With PBEsol, we obtain for monoclinic Be$_{4}$Si$_{3}$CN$_{8}$ in C2, no. 5 (uniaxial [001] strain of -2.4%) a lowest optical phonon at the zone centre (negative if imaginary) of 187.9 cm⁻¹, a mean electronic relative permittivity of 4.593 and a long-wavelength refractive index (mean over directions) of 2.143.
Calculations on monoclinic NiW$_{3}$B$_{4}$ in Cm, no. 8 (under +1.8% shear between [100] and [010]) with PBEsol yield a lowest optical phonon at the zone centre (negative if imaginary) of 86.32 cm⁻¹.
With r²SCAN+D4, we obtain for SrMg4O5 in C2/m an electron effective mass of 0.39 m_e.
Calculations on AgAlO2 in Pna21 (-3.6% biaxial strain in the (001) plane) with PBEsol (remark: doubtful) yield a static dielectric constant of 9.
Calculations on monoclinic ordered In$_{0.25}$Ga$_{0.5}$Al$_{0.25}$Sb$_{0.5}$As$_{0.5}$ in Cm, no. 8 (-3% strain along [001], no Poisson relaxation) with PBEsol yield a lowest optical phonon at the zone centre (negative if imaginary) of 41.16 cm⁻¹.
Calculations on Bi2ScAlO6 in R-3 with PET-OMat-S (machine-learned potential) yield a bulk modulus of 122 GPa.
With PBEsol, we obtain for tetragonal NbTa$_{2}$W$_{3}$ in P4/mmm, no. 123 an elastic constant C33 of 393.2 GPa, an elastic constant C44 of 73.24 GPa, a Drude plasma energy (mean over directions) of 7.955 eV, a Drude plasma energy (in the basal plane) of 8.152 eV, a Drude plasma energy (along c) of 7.545 eV and a resistivity times mean free path, ρλ (mean over directions) of 6.787 10⁻¹⁶ Ω m².
With r2SCAN, we obtain for orthorhombic ordered Mg$_{0.5}$Cd$_{0.5}$As$_{2}$ in P222$_{1}$, no. 17 ((2+2) SL) an electron effective mass of 0.27 m_e.
Calculations on trigonal Sr$_{2}$MgS$_{3}$ in P$\bar{3}$m1, no. 164 with LMBJ yield an electron effective mass of 0.51 m_e.
With PBEsol, we obtain for zinc-blende CdS in F-43m (+2.4% uniaxial strain along [111]) (remark: doubtful) a mean electronic relative permittivity of 6.468 and a long-wavelength refractive index (mean over directions) of 2.543. Measurements on unstrained CdS (hawleyite, F-43m) find a refractive index of 2.5 (at 589 nm). Measurements on unstrained CdS (zincblende, F-43m) find an electronic permittivity of 5.27.
With PBEsol, we obtain for tetragonal Mg$_{5}$OTe$_{4}$ in I$\bar{4}$m2, no. 119 a shear modulus (Hill average) of 15.17 GPa, a Young's modulus (Hill average) of 40.98 GPa, an elastic constant C11 of 72.36 GPa, an elastic constant C12 of 32.89 GPa and an elastic constant C13 of 32.71 GPa.
Calculations on Mg2Cd2SSe3 in P3m1 (+1% biaxial strain in the (11-20) plane) with PET-MAD-S 1.6+D3(BJ) (machine-learned potential) yield a volume of 26 Å³/atom.
Calculations on trigonal KNaAsH in P3m1, no. 156 with AK13 yield an electron effective mass of 0.70 m_e.
Calculations on monoclinic Ca$_{3}$Cd$_{2}$As$_{4}$ in C2/m, no. 12 with GAM yield a formation energy of -0.4 eV/atom.
Calculations on CuAl2-type iron hemiboride with r2SCAN yield a volume of 9 Å³/atom. Experimentally, Fe2B (I4/mcm) has a volume of 9.24 Å³/atom (diffraction).
With r2SCAN, we obtain for orthorhombic Ti$_{6}$HfNb$_{2}$In$_{3}$ in Cmmm, no. 65 a lattice constant a of 4.781 Å, a lattice constant b of 14.29 Å, a lattice constant c of 6.558 Å, a density of 7.381 g/cm³, a mean distance to the nearest neighbour of 2.838 Å and a shortest distance from Ti to its first shell of neighbours of 2.793 Å.